compound  symmetry  case  lab value  theory  remark  result
ordered Mg0.125Zn0.875Te  Pm  -  -  PBEsol  -  theoretical density 5.443 g/cm³; nearest-neighbor distance averaged over all atoms 2.638 angstrom; unit cell dimension a 7.470 angstrom; unit cell dimension b 4.318 angstrom; lattice constant c 14.21 angstrom; conventional unit cell angle β 90.02 °
ordered TiSTe0.75Se0.25  -  free-standing 2D crystal, isotropic in-plane strain of +2.4%  -  LDA  -  calculated E_gap 0.0 eV
ordered InGa0.5Al0.5O3  R3  -  -  PW91  -  calculated E_gap 2.0 eV
ordered Sn0.5Si0.5O2  F-43m  lattice parameters set to TiSiO4 values  -  GW (G0W0@PBE)  -  calculated E_gap 6.8 eV
Al3P2As  P-3m1  -  -  r2SCAN  -  volume 17 Å³/atom
C15 CaPt2  -  -  -  PET-OMat-S (machine-learned potential)  -  polycrystalline shear modulus in the Voigt-Reuss-Hill approximation 52.63 GPa; polycrystalline Young's modulus (Hill) 138.6 GPa; elastic tensor component C11 181.6 GPa; elastic tensor component C12 98.35 GPa; elastic tensor component C44 61.58 GPa; νH 0.317
PbSi2N4  P21/m  -  -  PBEsol  -  calculated direct gap Eg,dir 0.983 eV
ordered W0.5Mo0.5Se1.5Te0.5  -  free-standing 2D crystal  -  r2SCAN  doubtful  electron affinity 4.1 eV
magnesium cadmium oxide Mg5CdO6  P2/m  -  -  MACE-MPA-0 (machine-learned potential)  -  formation enthalpy -2.5 eV per atom
LiVTe3O12  P2  -  -  PBE+U  -  maximum local spin moment 0.000 μB
indium gallium antimonide In6GaSb7  R3m  under biaxial strain of -1.6% in the (0001) plane  -  PBE  -  elastic strain energy 4.789 meV per atom; ⟨σ∥⟩ (tension positive) -1.375 GPa
ordered WS1.25Se0.75  Pm  (001)-plane biaxial strain: +1%, cell clamped out of plane  -  r2SCAN  -  effective mass of electrons 0.43 m_e
GeS  -  free-standing 2D crystal, ΔL/L0 = +2.4% along the in-plane direction orthogonal to a shortest lattice vector, other dimensions clamped  -  LDA  -  elastic strain energy 1.724 meV per atom; uniaxial stress (tension positive) 0.595 N/m
chromium niobium vanadium nitride CrNbVN3  P-62m  -  -  PBE  -  formation enthalpy -0.9 eV per atom
titanium molybdenum silicide Ti3MoSi4  Pm  -  -  PET-OMat-S (machine-learned potential)  without LO-TO splitting  highest phonon wavenumber at q = 0 (without LO–TO splitting) 446 cm^-1
Cs2TiCl6  Fm-3m  -  volume = 29.64 Å³/atom (diffraction)  PET-OMat-S (machine-learned potential)  -  volume 33 Å³/atom
Ga2AlBi3  P63mc  -  -  PET-OMat-S (machine-learned potential)  -  softest optical mode frequency at q = 0 (negative if unstable) 19.30 cm^-1
ordered Cd0.5Zn0.5SnO3  R3  -  -  MACE-MPA-0 (machine-learned potential)  -  polycrystalline shear modulus in the Voigt-Reuss-Hill approximation 35.52 GPa; polycrystalline Young's modulus (Hill) 97.61 GPa; elastic tensor component C11 248.0 GPa; elastic tensor component C12 124.5 GPa; elastic tensor component C13 74.85 GPa; elastic tensor component C33 162.0 GPa
niobium zirconium titanium oxide NbZrTi2O8  I-4m2  -  -  r2SCAN  -  net magnetization 0.1 μB per atom
lead bismuth tantalum oxide Pb2BiTaO6  Amm2  under biaxial strain of +1% in the (001) plane  -  PBEsol  -  effective mass of electrons 0.53 m_e
La4Hf3O12  R-3  -  -  MACE-MPA-0 (machine-learned potential)  without LO-TO splitting  highest phonon wavenumber at q = 0 (without LO–TO splitting) 718 cm^-1
ReFePt2 intermetallic  Pmmm  -  -  PBEsol  not the ground state  DOS near EF (about ±0.4 eV) 1.078 states/eV per atom; maximum local spin moment 2.664 μB
Al  -  -  bulk modulus = 70 GPa (approximate)  MEAM (force field)  -  B0 80 GPa
scheelite-type AgReO4  -  under biaxial strain of +3.6% in the (100) plane  -  WC  doubtful  directionally averaged hole effective mass (harmonic mean) 2.236 m_e
Cd2Hg3ZnTe6  P3m1  P3m1 order with 40% unlike pairs  -  Stillinger-Weber (force field)  -  energy relative to the P3m1 ordering with 20% unlike pairs 0.021 meV per atom
ZrSiO4  F-43m  -  -  PBE+U  doubtful  directionally averaged hole effective mass (harmonic mean) 2.117 m_e
InAlN2  P3m1  -1.5% uniaxial strain along [0001]  -  PET-OMat-S (machine-learned potential)  -  volume 13 Å³/atom
rock-salt SrSe  -  -  volume = 30.23 Å³/atom (diffraction)  PBEsol  -  volume 30 Å³/atom
AgMgAuSn intermetallic  F-43m  P = 4.5 GPa  -  PBEsol  -  DOS near EF (about ±0.2 eV) 0.289 states/eV per atom; ⟨vF⟩ 8.820 10⁵ m/s
niobium rhenium boride NbReB  Fmmm  uniaxial strain ∥ [001]: +3%  -  PBE  -  DOS near EF (about ±0.2 eV) 0.680 states/eV per atom; elastic strain energy 13.06 meV per atom; uniaxial stress (+ tensile, − compressive) 11.06 GPa
lead germanide PbGe  F-43m  +1.6% [111] uniaxial strain, lateral dimensions fixed  -  PBEsol  -  nearest-neighbor distance averaged over all atoms 2.743 angstrom; minimum distance from Ge to its nearest neighbors 2.743 angstrom; maximum first-shell bond length around germanium 2.757 angstrom
BaSnZrNbO6  F-43m  -  -  PBE  -  DOS near EF (about ±0.2 eV) 0.340 states/eV per atom